Simulation summary

## Nb5In (P4/mmm), (110) surface, 7.2 Å film
HSE06 results
calculated band-gap energy: 0.00 eV

## vacancy-ordered double perovskite cesium hexabromohafnate (Fm3̄m, No. 225)
HSE12s results
calculated band-gap energy: 4.57 eV

## Ti₃IrO (Cmcm, No. 63)
HSE06 results
calculated band-gap energy: 0.00 eV

## Ti₂Te₂P (R3̄m, No. 166), isolated sheet, 3L
r²SCAN+rVV10 results
calculated band-gap energy: 0.00 eV
observed: bulk Ti2Te2P (rhombohedral tetradymite type, R-3m): band gap = 0 eV (metallic, no gap)

## Ba₂S₅O (C2, No. 5)
DD-PBE0 results
calculated band-gap energy: 2.46 eV

## Rb₄KI₅ (I4/mmm, No. 139), (110)-oriented surface, 14.5-Å-thick slab
HSEsol results
calculated band-gap energy: 4.73 eV

## MgCd2S3 (Cmc21), (010) surface, 3.5 Å film
GGA-PBEsol results
calculated band-gap energy: 2.52 eV

## LaHO2 (P21/m)
TPSS results
calculated band-gap energy: 4.10 eV

## Ca₂CdAsSb (Cmc2₁, No. 36), (100)-oriented surface, 4.4-Å-thick slab
HSE06 results
calculated band-gap energy: 0.84 eV

## VRh₈ (I4/mmm, No. 139), (100)-oriented surface, 8.0-Å-thick slab
HSE06 results
calculated band-gap energy: 0.00 eV

## RbKSb2S4 (C2), (100) surface, 7.6 Å film
r²SCAN+D3(BJ) results
calculated band-gap energy: 2.13 eV

## Nb₈Pd, slab model of the (001) surface, ~14 Å thick ({110} of the parent cubic lattice)
HISS+SOC results
calculated band-gap energy: 0.00 eV

## TiTaGe (I4/mmm, No. 139), (001)-oriented surface, 14.1-Å-thick slab
LDA results
calculated band-gap energy: 0.00 eV

## HfGa2 (Cmmm), (010) surface, 12.7 Å film
r²SCAN results
calculated band-gap energy: 0.00 eV

## VS2 (Cmcm)
HSE06+D3(BJ) results
remark: doubtful
calculated band-gap energy: 0.48 eV

## Rh₃GeBi₂ (Cmc2₁, No. 36), (100)-oriented surface, 11.6-Å-thick slab
HSE06 results
calculated band-gap energy: 0.00 eV

## gamma-tellurium(IV) oxide, (100)-oriented surface, 4.3-Å-thick slab
HSE06 results
calculated band-gap energy: 4.84 eV
observed: bulk TeO2 (amorphous): optical gap = 3.37 eV

## Mg2Sn3O8 (C2/m)
evGW0@r²SCAN results
calculated band-gap energy: 4.91 eV

## Mg₄HgPbSe₄Te₂ (Cm, No. 8)
HSE06 results
calculated band-gap energy: 1.71 eV

## TiNbTe (P4/nmm, No. 129)
HSE06+D3(BJ) results
calculated band-gap energy: 0.00 eV

## Pb₃SnS₄ (P2₁/m, No. 11), (010)-oriented surface, 8.3-Å-thick slab
SCAN+rVV10 results
calculated band-gap energy: 1.54 eV

## Zn₃In (Cmcm, No. 63)
HSE12 results
calculated band-gap energy: 0.00 eV

## Ag₆Al, slab model of the (101) surface, around 9 Å thick, {771} surface in the parent cubic setting, substitutional Au on the outermost Ag sites
GAM results
calculated band-gap energy: 0.00 eV

## Hf3Ta2S2Se8 (Cm), sheet, 2 layers
r²SCAN+D3(BJ) results
calculated band-gap energy: 0.00 eV